First-principles data

When orthorhombic BaSi2O2N2 in Pbcn is calculated with DFT-r2SCAN, the mean atomic volume is 13.3 Å³/atom. Measurements on BaSi2O2N2 (Pbcn) find a volume of 13.27 Å³/atom (diffraction).

We ran the study of a defect (r2SCAN, against HSE06's band edges) on interstitial O (O_i) in orthorhombic ZnGeN2 in Pna21 and found that its E_form (mid-gap Fermi level, growth conditions favoring the defect) is 4.94 eV and its midgap interstitial formation energy E_form relative to the elemental phase is 1.67 eV.

When the (111) facet of cubic HoZr3Ir2 in Fd-3m (slab: large) is calculated with DFT-r2SCAN, the meta-GGA (r2SCAN) adsorption energy for *F is -3.123 eV.

We ran DFT-r2SCAN on K2Cd2O3 in P21/c and found that its shear modulus is 18 GPa and its modulus of elasticity in tension is 48 GPa.

When the (100) surface of LuRh3C in Pm-3m is calculated with DFT-r2SCAN, the surface energy per unit area is 1.92 J m⁻².

We ran DFT-HSE06 on monoclinic CuAlTeSe in Cc and found that its computed minimum direct energy gap is 2.18 eV, its computed band gap with SOC is 2.07 eV, its mass density is 5.00 g cm⁻³ and its energy relative to the most stable decomposition products is 16 meV atom⁻¹.

When cubic Ca3AuN in Pm-3m is calculated with DFT-r2SCAN, the lowest E_f (antisite pair) is 3.87 eV.

When tetragonal InBi in P4/nmm is calculated with r2SCAN+rVV10, the lowest E_f (antisite pair) is 0.76 eV.